LiN3 (C2/m) | PBE0 | calculated least direct gap: 6.36 eV
barium chromate(VI) (Pnma) | revTPSS | formation energy: -2.39 eV/atom; vs lab value: formation enthalpy = -1428 kJ/mol (298 K)
tantalum(III) chloride (C2/m) | vdW-DF2 | formation energy: -1.43 eV/atom; vs lab value: TaCl3 (phase not stated): formation enthalpy = -553.5 kJ/mol (298 K)
Ir2Gd (Fd-3m) | PBE0 | net magnetic moment: 2.38 μB/atom; vs lab value: saturation moment per atom = 2.28 μB (cubic Laves)
In3Ce (Pm-3m) | revPBE+D3 | lattice constant a: 4.628 Å; vs lab value: a = 4.68 Å (AuCu3 type)
rock-salt RbCl (Fm-3m) | PBE0 (remark: without LO-TO splitting) | highest zone-center phonon frequency: 106 cm-1; vs lab value: RbCl (Fm-3m): highest zone-centre phonon = 118 cm⁻¹ (film, far-infrared transmission)
CsCl-type titanium nickelide | LAK | formation energy: -0.31 eV/atom; vs lab value: formation enthalpy = -15.9 kcal/mol (CsCl type, 298 K)
Sn3ZnCs2Se8 (P2_12_12_1) | HSE06, corrected for spin-orbit coupling (remark: it relaxed far from the starting structure) | calculated band gap: 2.30 eV; vs lab value: band gap = 2.12 eV (orthorhombic)